Compound  Space group  Case  Theory  Result  expt.
selenium monosulfide  P1  (001) in-plane biaxial strain of +1%  GLLB-SC  calculated minimum direct band gap 3.263 eV  -
C9H8INO2S  P-1  under an applied pressure of 1.5 GPa  HSE06+D3(BJ)  calculated minimum direct band gap 3.772 eV  -
Mg5BeNiO8  Immm  -  TASK  calculated minimum direct band gap 2.132 eV  -
Li7BiO6  R3  on the lattice of Li7NbO6  DFT (PBEsol)  calculated minimum direct band gap 2.542 eV  -
C4H12Br6O4Ta2  P-1  under an applied pressure of 1 GPa  HSE06+D3(BJ)  calculated minimum direct band gap 3.660 eV  -
HfPt2S6  C2/m  -  HSE06 hybrid DFT  calculated minimum direct band gap 2.166 eV  -
orthorhombic germanium selenide  -  uniaxially strained by -1.5% along [010]  TM  calculated minimum direct band gap 0.812 eV  unstrained GeSe (Pnma): smallest direct gap = 1.15 eV (single crystal, room-temperature absorption)
Pb3Zn2Te5  Cm  -  r2SCAN meta-GGA  calculated minimum direct band gap 0.439 eV  -
C20H14S2  P2_1/c  -  GLLB-SC  calculated minimum direct band gap 1.941 eV  -
C6N6S3  P2_1  -  rVV10  calculated minimum direct band gap 1.444 eV  -
MgGaF5  C2/c  -  HSE06 hybrid DFT  calculated minimum direct band gap 7.775 eV  -
CsY5S8  C2/m  (001) in-plane biaxial strain of -1.2%  r2SCAN meta-GGA  calculated minimum direct band gap 2.680 eV  -
thortveitite (scandium disilicate)  C2/m  under an applied pressure of 7.5 GPa  HSE06 hybrid DFT  calculated minimum direct band gap 6.788 eV; hole effective mass (harmonic mean over directions) 2.643 m0  -
TlMgSbBr6  P312  -  DD-r²SCANH  calculated minimum direct band gap 4.102 eV  -
scandium phosphate  Cmcm  -  GW (G₀W₀@r²SCAN)  calculated minimum direct band gap 6.722 eV  -
Ba3W2O9  R-3m  -  DSH  calculated minimum direct band gap 5.047 eV  -
magnesium silicon nitride  Cm  constrained to the MgGeN2 lattice  HSE06 hybrid DFT  calculated minimum direct band gap 3.462 eV  MgSiN2 (Pna21): smallest direct gap = 6.35 eV (film, optical transmittance)
BaSc2S4O12  P-1  constrained to the BaSc2Se4O12 lattice  mBEEF  calculated minimum direct band gap 4.199 eV  -
InGaS3  Cmc21  -1% uniaxial strain along [001]  HSE06+D3(BJ)  calculated minimum direct band gap 3.044 eV  unstrained InGaS3 (P61): band gap = 2.73 eV (imaging spectroscopic ellipsometry)
Al5Ga3Sb4As4  Cm  -  CAM-B3LYP  calculated minimum direct band gap 2.988 eV  -
In2Ga2SSe3  Pm  (001) in-plane biaxial strain of -1.2%  HSE06+D3  calculated minimum direct band gap 1.836 eV; hole effective mass (harmonic mean over directions) 0.390 m0  -
Sc2VAsO8  Amm2  -  HSE06 hybrid DFT  calculated minimum direct band gap 4.980 eV; median optical transition energy E_med 9.713 eV  -
InScB2N4  P3m1  constrained to the InAlB2N4 lattice  DFT-LDA  calculated minimum direct band gap 1.460 eV  -
MgZn5S6  C222  uniaxially strained by -3% along [001]  M05  calculated minimum direct band gap 4.404 eV; median optical transition energy E_med 8.634 eV  -